DFT results

Formula	Space group	System	lab value	Method	Remark	Volume [Å³ per atom]
AlRhCo2	Pmmm	-	-	PBEsol	-	11.8
HoAuSn	F-43m	+3% biaxial strain in the (001) plane	unstrained HoAuSn (F-43m): volume 24.22 Å³/atom (diffraction)	MACE-MPA-0 (machine-learned potential)	-	26.0
platinum	-	-	volume 15.09 Å³/atom (diffraction)	GFN1-xTB (tight binding)	-	17.3
Ta<sub>2</sub>Al<sub>3</sub>C<sub>4</sub>	No. 194	-2% biaxial strain in the (11-20) plane	-	MACE-MPA-0 (machine-learned potential)	-	11.0
RuCoSi<sub>4</sub>	No. 166	at 1.5 GPa	-	MACE-MPA-0 (machine-learned potential)	doubtful: it relaxed to a cell whose proportions differ from the given one's by over 8%	13.9
Ti<sub>4</sub>TaN<sub>5</sub>	No. 71	-	-	SevenNet-0 (machine-learned potential)	-	9.9
SnCd3Se2Te2	C2/m	-	-	PBEsol	-	25.6
ScTaO4	C2/c	-	-	PBE	-	11.3
HfTaSi	Amm2	-3% uniaxial strain along [010]	-	CHGNet 0.3.0 (machine-learned potential)	-	17.4
Cd<sub>3</sub>BiSbAs<sub>2</sub>	No. 187	-	-	PET-OMat-S (machine-learned potential)	-	35.2
LiMoPO<sub>5</sub>	No. 62	-	-	LDA	-	10.8
CdZnTe2	Cm	-3% biaxial strain in the (001) plane	-	bond-order (force field)	-	29.6
Hg<sub>3</sub>Zn<sub>5</sub>Se<sub>8</sub>	No. 156	-	-	PET-OMat-S (machine-learned potential)	-	26.2
Nb<sub>4</sub>Ni<sub>3</sub>P<sub>8</sub>	No. 115	-	-	PBE	-	14.1
HgZn3S4	P3m1	-	-	PBE	-	21.8
SnGeSiN<sub>4</sub>	No. 11	-1% biaxial strain in the (001) plane	-	LDA	-	12.6
Pb2Si3C2Ge3	R3m	-	-	PET-OMat-S (machine-learned potential)	-	20.3
Co<sub>3</sub>PdFe<sub>3</sub>	No. 146	-	-	PBEsol	-	11.5
Cd<sub>5</sub>STe<sub>4</sub>	No. 160	+0.8% uniaxial strain along [11-20]	-	PBEsol	-	32.3
KLaZr2O6	I-42m	at 1.5 GPa	-	LDA	-	13.2
NdTaO4	P2/c	-	NdTaO4 (C2/c): volume 13.12 Å³/atom (diffraction)	PBEsol	-	12.9
Li<sub>2</sub>TaNbO<sub>6</sub>	No. 146	at 8 GPa	-	PBEsol	-	9.9
GaAlNSb	P3m1	-	-	LDA	-	17.9
Pb<sub>2</sub>HfTiO<sub>6</sub>	No. 107	-	-	PBE	-	13.9
magnesium ferrite	No. 63	-	MgFe2O4 (P4122): volume 9.98 Å³/atom (diffraction)	PBE	-	9.9
Co2NiSi6	Immm	-	-	LDA	-	12.4
AsP<sub>2</sub>	No. 11	-	-	PBE+D3(BJ)	-	17.4
lead zirconate titanate 50/50	No. 123	-	-	revPBE	-	13.8
La3Ta2N3O4	I-4m2	-1.5% uniaxial strain along [110]	-	PET-OMat-S (machine-learned potential)	-	14.3
Hf<sub>3</sub>NbN<sub>4</sub>	No. 221	-	-	PET-OMAD-S (machine-learned potential)	-	11.2
Ti<sub>7</sub>C<sub>2</sub>N<sub>5</sub>	No. 12	C2/m order with 43% unlike pairs	-	GFN1-xTB (tight binding)	-	9.4
gallium(III) antimonide	No. 119	-0.75% uniaxial strain along [110]	-	LAK	-	25.2